DFT results

Q: What does evGW0@r2SCAN give for CuSr2O2I (space group #166) (biaxially strained by -0.8% in the (0001) plane)?
A: The computed Eg (direct) is 4.120 eV.

Q: What does rev-vdW-DF2 give for AuSnBi (space group F-43m)?
A: The DOS within ~0.2 eV of EF is 0.407 states/eV per atom, the Fermi-surface average of vF is 7.294 10⁵ m/s and the energy relative to the I4mm phase is -28.17 meV atom⁻¹.

Q: What does r2SCAN give for BaCu4As2 (space group R-3m) (+1.6% biaxial strain in the (0001) plane)?
A: The a is 4.258 angstrom, the length of lattice vector c is 24.49 angstrom, the calculated density is 7.014 g/cm3, the average nearest-neighbor distance is 2.573 angstrom, the minimum first-shell distance around Cu is 2.421 angstrom and the maximum first-shell bond length around copper is 3.119 angstrom.
In the lab, unstrained BaCu4As2 (R-3m) shows a = 4.234, c = 24.475 Å (diffraction).

Q: What does HSE06 give for SnHgAgLiS3Te (space group #9) (remark: doubtful: it includes the strain energy of another functional's geometry)?
A: The relative energy vs. P1 ordering is 70.55 meV atom⁻¹.

Q: What does r2SCAN give for HfSn3O8 (space group #21) (using the Sn3GeO8 cell parameters)?
A: The orientationally averaged effective hole mass (harmonic average) is 2.021 m_0.

Task: estimate the HSE06 result for TiMg2O4 (space group #74) (ε_biax = -2.4% in the (010) plane, all other strains zero).
Answer: computed Eg (direct) 5.173 eV and mean in-plane stress σ∥ (positive = tensile) -9.484 GPa

Task: estimate the PBEsol result for PuGe (space group #62).
Answer: polycrystalline longitudinal sound velocity 3.035 km s⁻¹, isotropic aggregate VS 1.579 km s⁻¹ and θD from elastic constants 187.5 K

Q: What does LDA give for HgCd3S4 (space group #25)?
A: The computed electronic band gap is 0.39 eV.

Task: estimate the LAK result for GeZr3O8 (space group #115).
Answer: effective mass of electrons 0.41 m_0

Q: What does PBEsol give for Au2Cu2Ni5 (space group #71) (biaxially strained by -2% in the (001) plane)?
A: The DOS within ~0.2 eV of EF is 1.326 states/eV per atom, the spin polarization ratio near the Fermi energy is -58.01 %, the highest spin magnetic moment among all atomic sites is 0.385 μ_B and the mean in-plane stress σ∥ (positive = tensile) is -6.204 GPa.

Q: What does PBEsol+D3 give for SnCdTlKS4 (space group #23)?
A: The formation energy per atom is -0.84 eV/atom.

Q: What does r2SCAN give for Y2MnNi4As3 (space group P-4m2) (on the lattice of Y2MnNi4P3)?
A: The DOS within ~0.2 eV of EF is 0.499 states/eV per atom, the spin polarization ratio near the Fermi energy is 7.57 % and the highest spin magnetic moment among all atomic sites is 3.549 μ_B.

Q: What does MACE-MPA-0+D3(BJ) (machine-learned potential) give for CaSe2O5 (space group #15)?
A: The Hill shear modulus is 17.72 GPa, the Young's modulus (Voigt–Reuss–Hill average) is 45.38 GPa, the Poisson's ratio from the Hill-averaged bulk and shear moduli is 0.280, the polycrystalline longitudinal sound velocity is 4.021 km s⁻¹, the isotropic aggregate VS is 2.222 km s⁻¹ and the θD from elastic constants is 292.0 K.

Task: estimate the PBEsol+DMFT result for CoV (space group #221) (ε = +3% along [111], all other strain components zero).
Answer: maximum PM-phase persistent d-shell moment 0.793 μ_B, largest instantaneous d-electron local moment 1.981 μ_B and quasiparticle mass enhancement 2.165

Task: estimate the rVV10 result for Cu3NiPt4 (space group #123) (+3% uniaxial deformation along [100]).
Answer: DOS within ~0.2 eV of EF 0.922 states/eV per atom, spin polarization ratio near the Fermi energy -30.54 %, highest spin magnetic moment among all atomic sites 0.898 μ_B, energy difference ΔE with respect to the unstrained lattice 4.972 meV atom⁻¹ and uniaxial stress σ (positive in tension) 3.818 GPa

Task: estimate the rev-vdW-DF2 result for AuSe2Br6 (space group #2) (pressure: 2 GPa).
Answer: DOS within ~0.2 eV of EF 0.313 states/eV per atom

Task: estimate the SevenNet-0 (machine-learned potential) result for Ti4Al3 (space group P6/mmm).
Answer: Hill shear modulus 35.41 GPa, Young's modulus (Voigt–Reuss–Hill average) 96.02 GPa, single-crystal elastic constant C11 154.0 GPa, single-crystal elastic constant C12 86.26 GPa, single-crystal elastic constant C13 87.32 GPa and single-crystal elastic constant C33 169.8 GPa

Q: What does MN12-SX give for ZrAl4GeS10 (space group #38) (ε_biax = +1% in the (100) plane, all other strains zero)?
A: The computed Eg (direct) is 1.395 eV.

Q: What does PBEsol give for BiYRbH (space group #160)?
A: The formation energy per atom is -0.39 eV/atom.

Task: estimate the LDA result for MnNa2F6 (space group #162) (FM ordering) (remark: doubtful: it includes the strain energy of another functional's geometry).
Answer: formation energy per atom -2.80 eV/atom

Task: estimate the GAM result for SnBa4Br10 (space group #87).
Answer: formation energy per atom -1.96 eV/atom

Q: What does r2SCAN give for Sc2RuBi3O9 (space group #164)?
A: The DOS within ~0.4 eV of EF is 0.279 states/eV per atom, the spin polarization ratio near the Fermi energy is -65.04 % and the highest spin magnetic moment among all atomic sites is 0.959 μ_B.

Task: estimate the LDA result for Sc2Pb2O5 (space group #123) (using the Ba2Sc2O5 cell parameters).
Answer: computed electronic band gap 0.87 eV

Task: estimate the PET-OMAD-S (machine-learned potential) result for Zn2SnTe4 (space group I-42m).
Answer: lowest zone-center optical phonon frequency (negative if imaginary) 55.70 cm⁻¹